{"compound": "NaBiS2", "space_group": "I41/amd", "method": "vdW-DF-cx", "volume [Å³ per atom]": 23.7}
{"compound": "KTlBr2", "space_group": "P-3m1", "method": "PET-MAD-S 1.6 (machine-learned potential)", "volume [Å³ per atom]": 37.0}
{"compound": "Sr2NiWO6", "space_group": "P4/mcc", "expt.": "Sr2NiWO6 (I4/m): volume 12.22 Å³/atom (diffraction)", "method": "CHGNet 0.3.0 (machine-learned potential)", "remark": "not the ground state", "volume [Å³ per atom]": 12.9}
{"compound": "GeCSi10", "space_group": "Cm", "method": "LDA", "volume [Å³ per atom]": 18.0}
{"compound": "alpha-zirconium monosilicide", "expt.": "volume 17.41 Å³/atom (diffraction)", "method": "GGA-PBEsol", "volume [Å³ per atom]": 17.3}
{"compound": "CaAgCoAs2", "space_group": "I-4m2", "system": "-1.5% biaxial strain in the (110) plane", "method": "GGA-PBEsol", "remark": "not the ground state", "volume [Å³ per atom]": 18.0}
{"compound": "Sr2NCl (strontium nitride chloride)", "space_group": "R-3m", "expt.": "volume 22.81 Å³/atom (diffraction)", "method": "PBE+D3(BJ)", "volume [Å³ per atom]": 22.8}
{"compound": "AsAlO3", "space_group": "R3m", "system": "at 6 gigapascals", "method": "SevenNet-l3i5+D3(BJ) (machine-learned potential)", "volume [Å³ per atom]": 10.8}
{"compound": "CdHgSSe", "space_group": "P3m1", "method": "r²SCAN", "volume [Å³ per atom]": 27.5}
{"compound": "HfTaMoC3", "space_group": "P3m1", "method": "r²SCAN", "volume [Å³ per atom]": 11.3}
{"compound": "YAl2Si2", "space_group": "P-3m1", "expt.": "volume 20.06 Å³/atom (diffraction)", "method": "GGA-PBE", "volume [Å³ per atom]": 20.2}
{"compound": "In3GaSe3S", "space_group": "P3m1", "method": "MACE-MPA-0+D3(BJ) (machine-learned potential)", "volume [Å³ per atom]": 28.2}
{"compound": "Al2SnO5", "space_group": "P-1", "system": "under biaxial strain of -1.6% in the (001) plane", "method": "GGA-PBE", "volume [Å³ per atom]": 10.8}
{"compound": "Li2SrTa2O7", "space_group": "I4/mmm", "system": "+2.4% biaxial strain in the (001) plane", "expt.": "unstrained Li2SrTa2O7 (I4/mmm): volume 11.83 Å³/atom (diffraction)", "method": "SevenNet-l3i5 (machine-learned potential)", "volume [Å³ per atom]": 12.5}
{"compound": "Ge2Si3", "space_group": "Cm", "system": "under biaxial strain of -2% in the (010) plane", "method": "CHGNet 0.3.0 (machine-learned potential)", "volume [Å³ per atom]": 21.4}
{"compound": "GeBi3SbTe7", "space_group": "P3m1", "system": "+1.2% biaxial strain in the (0001) plane", "method": "rev-vdW-DF2", "volume [Å³ per atom]": 33.3}
{"compound": "BaSrTi2O6 (BST50)", "space_group": "R3m", "system": "under biaxial strain of -2% in the (0001) plane", "method": "PET-OMat-S+D3(BJ) (machine-learned potential)", "volume [Å³ per atom]": 12.2}
{"compound": "GaB12C2", "space_group": "R-3m", "system": "uniaxial [0001] strain of +1.2%", "method": "GGA-PBEsol", "volume [Å³ per atom]": 7.9}
{"compound": "Ba2LaNbO6", "space_group": "C2/m", "system": "under biaxial strain of -2% in the (001) plane", "expt.": "unstrained Ba2LaNbO6 (C2/m): volume 15.61 Å³/atom (300 K, diffraction)", "method": "GGA-PBE", "volume [Å³ per atom]": 16.2}
{"compound": "Ge9Si7", "space_group": "Cm", "method": "PET-MAD-S 1.6 (machine-learned potential)", "volume [Å³ per atom]": 21.6}
{"compound": "La2ScTl9", "space_group": "P-3m1", "method": "PET-OMAD-S (machine-learned potential)", "volume [Å³ per atom]": 26.5}
{"compound": "BN (boron nitride)", "space_group": "P6_3/mmc", "system": "under biaxial strain of -1% in the (0001) plane", "expt.": "unstrained BN (P63/mmc): volume 9.04 Å³/atom (diffraction)", "method": "vdW-DF-cx", "volume [Å³ per atom]": 8.6}
{"compound": "CuIn2O4", "space_group": "Fd-3m", "expt.": "CuIn2O4 (I4/mmm): volume 13.51 Å³/atom (diffraction)", "method": "PET-OMat-S (machine-learned potential)", "volume [Å³ per atom]": 13.2}
{"compound": "NbWO4", "space_group": "Cmmm", "method": "GGA-PBE", "volume [Å³ per atom]": 11.6}
{"compound": "w-aluminum nitride", "system": "uniaxial [11-20] strain of +2%", "expt.": "unstrained AlN (P63mc): volume 10.43 Å³/atom (diffraction)", "method": "GGA-PBEsol", "volume [Å³ per atom]": 10.6}
{"compound": "2H-MoTe2", "space_group": "P63/mmc", "system": "-1% biaxial strain in the (0001) plane", "expt.": "unstrained MoTe2 (P63/mmc): volume 24.96 Å³/atom (diffraction)", "method": "LDA", "volume [Å³ per atom]": 24.4}
{"compound": "SnSi7", "space_group": "P3m1", "system": "uniaxial [0001] strain of +3.6%", "method": "MACE-MPA-0 (machine-learned potential)", "volume [Å³ per atom]": 22.7}
{"compound": "Ba2LaCu3O7 (La-123)", "space_group": "Pmmm", "system": "under biaxial strain of -1.6% in the (001) plane", "method": "CHGNet 0.3.0 (machine-learned potential)", "volume [Å³ per atom]": 14.0}
{"compound": "B1 lead(II) telluride", "expt.": "volume 33.61 Å³/atom (298 K, diffraction)", "method": "GGA-PBEsol", "volume [Å³ per atom]": 33.8}
{"compound": "Ba2TaRuO6", "space_group": "P4/mmm", "system": "uniaxial [100] strain of -2%", "method": "MACE-MPA-0 (machine-learned potential)", "volume [Å³ per atom]": 13.9}
{"compound": "C1b NiMnSb", "system": "at 5 gigapascals", "expt.": "NiMnSb (F-43m) at ambient pressure: volume 17.35 Å³/atom (diffraction)", "method": "GGA-PBE", "volume [Å³ per atom]": 16.8}
{"compound": "TiSiC2", "space_group": "P3m1", "system": "P3m1 order with 12% unlike pairs", "method": "PET-OMAD-S (machine-learned potential)", "volume [Å³ per atom]": 11.6}